Simulation summary

HSE06@PBE run on CdSeMoO6, sheet finished: calculated band gap E_g = 5.1 eV
DFT (r2SCAN) run on CaAl₂HfO₆ (space group R32, rhombohedral) finished: D_calc = 6.274 g/cc, mean distance to the closest neighbouring atom = 1.929 Å, lattice parameter a = 5.195 Å, cell length c = 12.52 Å, avg. NN distance at the Hf site (3 neighbors) = 2.032 Å
DFT (r2SCAN) run on WAl5 (space group P6322) finished: formation energy per atom = -0.2 eV/atom
r²SCAN+D3(BJ) run on ScB₆N₇ (space group Fmm2, orthorhombic) finished: effective mass of electrons = 0.70 m0
DFT (r2SCAN) run on W₃MoO₁₂ (space group Pmm2, orthorhombic), +1.6% biaxial strain parallel to (001), zero out-of-plane strain finished: calculated band gap E_g = 0.6 eV
SevenNet-0 (machine-learned potential) run on Mg₃ZnO₄ (space group Pm3̄m, cubic), +2.25% shear deformation between [001] and [110] finished: strain energy = 1.480 meV per atom, tangential stress = 2.158 GPa
DFT-PBE run on α-WO₃ (space group P4/nmm, tetragonal) finished: lowest optical phonon frequency at Γ (imaginary shown as negative) = -182.6 cm⁻¹
SCAN run on GaAlAsSb (space group R3m, rhombohedral) (remark: doubtful: it includes the strain energy of another functional's geometry) finished: formation energy per atom = -0.3 eV/atom
hybrid DFT (HSE06) run on CsF, two-dimensional crystal finished: calculated E_g^dir = 5.905 eV
SevenNet-0 (machine-learned potential) run on Co₂PdSi₆ (space group I4/mmm, tetragonal) finished: lowest optical phonon frequency at Γ (imaginary shown as negative) = 55.99 cm⁻¹
PW91 run on In₂O₂Te (space group I4/mmm, tetragonal) (remark: doubtful: it includes the strain energy of another functional's geometry) finished: formation energy per atom = -0.9 eV/atom
BKS (force field) run on α-quartz SiO2 (space group P3221), -3% biaxial strain in the (0001) plane finished: atomic volume = 12 A^3/atom; vs lab value: unstrained SiO2 (P3121): volume 12.56 Å³/atom (diffraction)
vdW-DF run on FeSi (space group P6₃/mmc, hexagonal), NiAs-type input structure finished: formation energy per atom = -0.1 eV/atom; vs lab value: FeSi (P213): formation enthalpy -0.39 eV/atom
DFT-PBEsol run on RuSiS₄ (space group Cmmm, orthorhombic) finished: formation energy per atom = -0.3 eV/atom
PET-MAD-S 1.6 (machine-learned potential) run on rock-salt LiCl (space group Fm3̄m, cubic) finished: atomic volume = 17 A^3/atom; vs lab value: volume 17.00 Å³/atom (diffraction)
DFT-PBE run on HfTi4N5 (space group I4/m), +3% uniaxial strain along [001], other dimensions held finished: calculated band gap E_g = 0.0 eV
DFT-PBEsol run on CsCl-type HfPd finished: atomic volume = 18 A^3/atom
DFT (r2SCAN) run on c-Na₃PSe₄ finished: ν (Hill average) = 0.375, longitudinal wave speed c_L in a polycrystal = 3.002 km/s, transverse elastic wave velocity in the polycrystal = 1.344 km/s, Θ_D (elastic) = 155.6 K
DFT-PBEsol run on Na₄SeSO₈ (space group F222, orthorhombic) (remark: doubtful) finished: directionally averaged hole effective mass (harmonic mean) = 5.090 m0
DFT-PBEsol run on perovskite BaZrS3 (space group Pnma), -1.5% biaxial strain in the (010) plane finished: effective mass of electrons = 0.25 m0
HSE06@PBE run on GaAlN2 (space group Pm) finished: calculated band gap E_g = 3.1 eV
PET-MAD-S 1.6 (machine-learned potential) run on MgCdTe₂ (space group P3m1, trigonal) finished: lowest optical phonon frequency at Γ (imaginary shown as negative) = 36.84 cm⁻¹
DFT-PBEsol run on Ti₂MoN₃ (space group I4/mmm, tetragonal) finished: atomic volume = 9 A^3/atom
DFT-PBEsol run on MnGaSe2Br (space group P2/m) (remark: not the ground state) finished: electronic density of states near the Fermi level (within about 0.2 eV) = 0.217 states/eV per atom, spin polarization near the Fermi level = 20.10 %, largest on-site spin moment = 4.209 μB
PBE0@PBE run on Al8P5As3 (space group Pm) finished: calculated E_g^dir = 3.090 eV
DFT-PBEsol run on NaBiH₆ (space group R3̄, rhombohedral), (0001) biaxial strain, ε = +1.5% (remark: doubtful) finished: electronic density of states near the Fermi level (within about 0.2 eV) = 0.073 states/eV per atom
r²SCAN+rVV10 run on CoPtNi₂Si₄ (space group Pm, monoclinic) finished: electronic density of states near the Fermi level (within about 0.2 eV) = 0.279 states/eV per atom
DFT-PBEsol run on Ge₉Si (space group R3m, rhombohedral) finished: lattice parameter a = 3.992 Å, cell length c = 48.83 Å, D_calc = 5.040 g/cc, mean distance to the closest neighbouring atom = 2.436 Å, shortest bond length from Ge to its first coordination sphere = 2.399 Å, longest Ge bond length in the first coordination shell = 2.460 Å
PBE+D3(BJ) run on Al4NPAs2 (space group Pmm2) finished: D_calc = 3.151 g/cc, mean distance to the closest neighbouring atom = 2.123 Å, lattice parameter a = 3.718 Å, unit cell dimension b = 6.219 Å, cell length c = 6.901 Å, mean radius of the first coordination shell around the aluminum site = 2.136 Å
DFT-PBEsol run on K₄SnP₂ (space group R3̄m, rhombohedral) finished: C33 = 20.66 GPa, C44 = 6.20 GPa, ν (Hill average) = 0.291, longitudinal wave speed c_L in a polycrystal = 3.387 km/s, transverse elastic wave velocity in the polycrystal = 1.837 km/s, Θ_D (elastic) = 185.7 K
SevenNet-l3i5+D3(BJ) (machine-learned potential) run on InGaO₃ (space group R3̄, rhombohedral), (0001) biaxial strain, ε = +1% finished: lowest optical phonon frequency at Γ (imaginary shown as negative) = 129.1 cm⁻¹
HSE03 run on Ba2Sc4HfZrO12 (space group Pm) finished: calculated E_g^dir = 5.007 eV